Calculated properties

When Al2 In1 N4 Y1 [P3m1] (+3% isotropic strain within the (0001) plane) is calculated with GGA-PBEsol, the volume is 14 Å³/atom.
When Ca2 H2 O3 [P-3m1] (under uniaxial strain of +1.6% in the [11-20] direction) is calculated with r2SCAN+rVV10, the volume is 12 Å³/atom.
When Ir1 Zr3 [Pm-3n] is calculated with LAK, the volume is 21 Å³/atom. Experiment gives Ir1 Zr3 (I-42m) a volume of 20.59 Å³/atom (diffraction).
When Ag1 Au1 S4 Si1 Zn1 [I-4] (+2% isotropic strain within the (001) plane) is calculated with r²SCAN, the volume is 21 Å³/atom.
When Cs2Pb2AsP [R3m] is calculated with GGA-PBEsol, the volume is 36 Å³/atom.
We ran HSE on Br1 Li6 O5 P1 [F-43m] (+1% isotropic strain within the (001) plane) and found that its volume is 11 Å³/atom.
We ran GGA-PBEsol on Ba2 P3 Pd2 Pt2 [I-4m2] and found that its volume is 20 Å³/atom.
We ran GFN1-xTB (tight binding) on ordered Ge1.5Si1.5C2 [R3m] (remark: doubtful: it relaxed to a cell whose proportions differ from the given one's by over 8%) and found that its volume is 14 Å³/atom.
We ran SCAN+rVV10 on GaBN2 [P-4m2] (+1% uniaxial strain along [110]) and found that its volume is 8 Å³/atom.
When TiRuFeGe [F-43m] is calculated with rev-vdW-DF2, the volume is 13 Å³/atom.
We ran DFT-LDA on Ga2 Ru2 Sr1 [I4/mmm] and found that its volume is 18 Å³/atom.
When WPd7 [I4/mmm] (at 6 GPa) is calculated with GFN1-xTB (tight binding), the volume is 15 Å³/atom.
When GdNi4In [F-43m] is calculated with PET-OMat-S (machine-learned potential), the volume is 15 Å³/atom.
We ran rev-vdW-DF2 on ordered Hf0.75Zr0.25S0.75Se1.25 [Cm] and found that its volume is 24 Å³/atom.
When Ag2 Al5 Cu1 [Cmmm] (-2.25% isotropic strain within the (010) plane) is calculated with PET-MAD-S 1.6 (machine-learned potential), the volume is 15 Å³/atom.
When α2-Ti3Al (-1% isotropic strain within the (11-20) plane) is calculated with MACE-MPA-0+D3(BJ) (machine-learned potential), the volume is 16 Å³/atom. Experiment gives unstrained Ti3Al (P63/mmc) a volume of 16.72 Å³/atom (300 K, diffraction).
We ran r²SCAN on V10MnCuSi4 [I-42m] (at 10 GPa) and found that its volume is 12 Å³/atom.
When Ba1 Rh2 S6 [P-31m] is calculated with HSE, the volume is 21 Å³/atom.
We ran r²SCAN on Ag1 Al15 Nb3 Ni2 [Cm] and found that its volume is 16 Å³/atom.
When 6R-TaSe2 [R3m] is calculated with HSE06+D3(BJ), the volume is 20 Å³/atom. When TaSe2 (P63/mmc) is measured, the volume is 21.75 Å³/atom (diffraction).
When TiCo4Ge6 [I-42m] is calculated with r²SCAN, the volume is 14 Å³/atom.
When Co1 Ni3 [P63/mmc] is calculated with EAM (force field), the volume is 11 Å³/atom.
When Ba1 Ca1 Ge1 S4 [P21/m] (under uniaxial strain of -3% in the [100] direction) is calculated with PET-OMat-S (machine-learned potential), the volume is 26 Å³/atom.
When scheelite-type BaWO4 is calculated with r²SCAN, the volume is 17 Å³/atom.